Computed values

formula	space group	experiment	functional	result
Er3InN	Pm-3m	-	r2SCAN	ratio of absorption cross-section to particle volume for a small sphere suspended in water at wavelengths of 400 to 700 nm 13 μm²/μm³; ratio of absorption cross-section to particle volume for a small sphere suspended in water at wavelengths of 700 to 1350 nm 1.7 μm²/μm³
monoclinic Zn$_3$AsP	P2$_1$/m	-	r2SCAN	electron DOS mass m$_{de}$ 0.28 m_0; effective density of states in the conduction band at room temperature 3.6e+18 cm⁻³; ΔE to next CB 0.48 eV; effective mass (holes) 0.27 m_0; density-of-states mass m$_d$* for holes 0.69 m_0; effective density of states in the valence band at room temperature 1.4e+19 cm⁻³
hexagonal AgAuZn$_6$	P$\bar{6}$m2	-	r2SCAN	electronic density of states at the Fermi level N(E$_F$) 0.20 per eV per atom
tetragonal Ba$_2$Ag$_3$AuBi$_4$	P$\bar{4}$m2	-	r2SCAN+rVV10	Ba 5p orbital occupancy per atom 6.0; centre of gravity of the occupied Ba 5p states with respect to the Fermi energy -14.01 eV; Ag 4d orbital occupancy per atom 9.8; centre of gravity of the occupied Ag 4d states with respect to the Fermi energy -4.98 eV; Au 5d orbital occupancy per atom 9.8; centre of gravity of the occupied Au 5d states with respect to the Fermi energy -4.36 eV
tetragonal Ni$_{12}$Al$_3$Sn	P4/mmm	-	r2SCAN	zz component of the Sn electric-field-gradient tensor in its principal axis system 2.64 ×10²¹ V/m²; EFG asymmetry parameter η at the Sn site 0.00
orthorhombic Pt$_2$AgB	Cmcm	-	r2SCAN	ΔH$_f$ -0.21 eV atom⁻¹
tetragonal Ga$_2$BiSb	I$\bar{4}$2d	-	HSE06	calculated band-gap energy (incl. SOC) 0.00 eV
monoclinic La$_3$Mg$_7$Ga$_4$	C2/m	-	r2SCAN	Im ε$_{inter}$ at ħω = 0.5 eV 66; Im ε$_{inter}$ at ħω = 0.75 eV 43; Im ε$_{inter}$ at ħω = 1 eV 41; Im ε$_{inter}$ at ħω = 1.25 eV 36; Im ε$_{inter}$ at ħω = 1.5 eV 28; Im ε$_{inter}$ at ħω = 2 eV 21
tetragonal YPd$_3$Si	P4mm	-	r2SCAN	Im ε$_{inter}$ at ħω = 0.5 eV 38; Im ε$_{inter}$ at ħω = 0.75 eV 51; Im ε$_{inter}$ at ħω = 1 eV 38; Im ε$_{inter}$ at ħω = 1.25 eV 29; Im ε$_{inter}$ at ħω = 1.5 eV 24; Im ε$_{inter}$ at ħω = 2 eV 13
tetragonal Zr$_9$Ni$_2$P$_4$	P4/mbm	-	r2SCAN	average QTAIM charge of Zr 1.07 e; average QTAIM charge of Ni -1.13 e; average QTAIM charge of P -1.83 e
Cs2AcIO6	R-3m	-	r2SCAN	m$_e$* 0.80 m_0
Y2Mn2O7	Fd-3m	-	r2SCAN+U shifted to the HSE06 gap	absorption coefficient at 589 nm from direct transitions 0.00 per μm; photovoltaic efficiency limit of a 0.5 μm film from direct optical transitions 8.6 %
triclinic GdPSe$_2$S$_2$	P$\bar{1}$	-	r2SCAN+rVV10	P–S nearest-neighbor distance 2.06 Å; P–Se nearest-neighbor distance 2.15 Å; Gd–S nearest-neighbor distance 2.83 Å
tetragonal Mg$_4$NbPt$_5$	P4/mmm	-	r2SCAN	free-carrier plasma energy without interband screening 5.71 eV; smallest principal value of unscreened ħω_p 5.28 eV; lowest volume plasmon energy E$_p$ 16.16 eV; plasmonic FOM (−Re ε/Im ε) at 633 nm 0.54; solar absorptivity of the opaque material 32 %; visible transmittance T$_{vis}$ at a film thickness of 10 nm 27 %
monoclinic La$_3$Co$_2$Al$_3$	C2/m	-	r2SCAN	resistivity × MFP, worst axis 43.4 ×10⁻¹⁶ Ω m²
NaSrRhH6	F-43m	-	r2SCAN	ΔH$_f$ -0.58 eV atom⁻¹
monoclinic Ca$_3$InP	C2/m	-	r2SCAN+rVV10	mean Ca Bader volume 17.1 Å^3; mean In Bader volume 58.6 Å^3; mean P Bader volume 41.6 Å^3
tetragonal ZrMnAs$_2$	P4/nmm	-	r2SCAN	Im ε$_{inter}$ at ħω = 3 eV 16; Im ε$_{inter}$ at ħω = 5 eV 11
tetragonal Sr$_2$Zn$_3$In$_5$	P$\bar{4}$m2	-	r2SCAN	Zn 3d orbital occupancy per atom 10; centre of gravity of the occupied Zn 3d states with respect to the Fermi energy -7.41 eV; In 5s orbital occupancy per atom 1.3; centre of gravity of the occupied In 5s states with respect to the Fermi energy -5.61 eV; In 5p orbital occupancy per atom 2.5; centre of gravity of the occupied In 5p states with respect to the Fermi energy -2.79 eV
trigonal CrPaSiO$_6$	P$\bar{3}$1c	-	r2SCAN+U	ΔH$_f$ -2.92 eV atom⁻¹
orthorhombic Cu$_2$Cr$_3$TaS$_8$	Pmna	-	r2SCAN	mean Cu Bader volume 13.5 Å^3; mean Cr Bader volume 9.7 Å^3; mean Ta Bader volume 11.9 Å^3; mean S Bader volume 22.2 Å^3
rhombohedral Ti$_2$V(PO$_4$)$_3$	R$\bar{3}$c	-	r2SCAN+U	effective density of states in the valence band at room temperature 2.4e+20 cm⁻³; spacing between the uppermost valence band and the next one of like spin 0.01 eV; energy separation between the spin-up and spin-down valence-band maxima 0.57 eV
triclinic ordered Zr$_{0.5}$Ti$_{0.5}$O$_2$	P1	-	r2SCAN	splitting of the top two valence bands 0.08 eV
tetragonal BaCa$_2$Pt$_2$	I4/mmm	-	r2SCAN	closest Pt–Pt contact distance 2.67 Å; Ca–Pt nearest-neighbor distance 2.97 Å; Ba–Pt nearest-neighbor distance 3.59 Å
tetragonal Zr$_2$Ni$_2$InSb	I$\bar{4}$2d	-	r2SCAN	average QTAIM charge of Zr 1.55 e; average QTAIM charge of Ni -1.09 e; average QTAIM charge of In -0.32 e; average QTAIM charge of Sb -0.59 e
monoclinic Na$_3$Cd$_2$CoO$_6$	C2/m	-	r2SCAN+U	mean atomic volume 11.8 Å^3/atom
monoclinic VMn$_4$Ga	C2/m	-	r2SCAN	elastic modulus c$_{11}$ 140 GPa; elastic modulus c$_{12}$ 76.7 GPa; elastic modulus c$_{13}$ 44.7 GPa; elastic modulus c$_{22}$ 130 GPa; elastic modulus c$_{23}$ 69.7 GPa; elastic modulus c$_{33}$ 164 GPa
trigonal Tl$_3$CdNp$_2$O$_9$	P$\bar{3}$m1	-	r2SCAN	mean atomic volume 15.8 Å^3/atom
tetragonal Zr$_2$NiZn	P4/mmm	-	r2SCAN	modulus of rigidity 39.4 GPa; Young's modulus E 107 GPa; ν 0.35; theoretical density 7.31 g/cm3; hydrostatic bulk modulus 121 GPa; universal elastic anisotropy (A$_U$) 0.32
Sb4Se3	R-3m	-	r2SCAN+rVV10	average QTAIM charge of Sb 0.51 e; average QTAIM charge of Se -0.67 e
tetragonal K$_4$GaCl$_5$	I4/m	-	r2SCAN+rVV10 shifted to the HSE06 gap	long-wavelength limit of the optical refractive index n$_∞$ 1.69; electronic contribution to the dielectric constant 2.84; n at 589 nm 1.72; Δn(λ → ∞) 0.026; birefringence value (Δn) at λ = 589 nm 0.039; Abbe no. 24
tetragonal La$_2$Mn$_2$O$_3$Se$_2$	I4/mmm	ordered moment 4.5 μB (tetragonal layered, for Mn, neutron powder diffraction)	r2SCAN	largest spin magnetic moment in an atom-centered sphere 3.92 Bohr magnetons; altermagnetic stabilisation energy, min E$_{other}$ − min E$_{AM}$ -0.3 meV per magnetic atom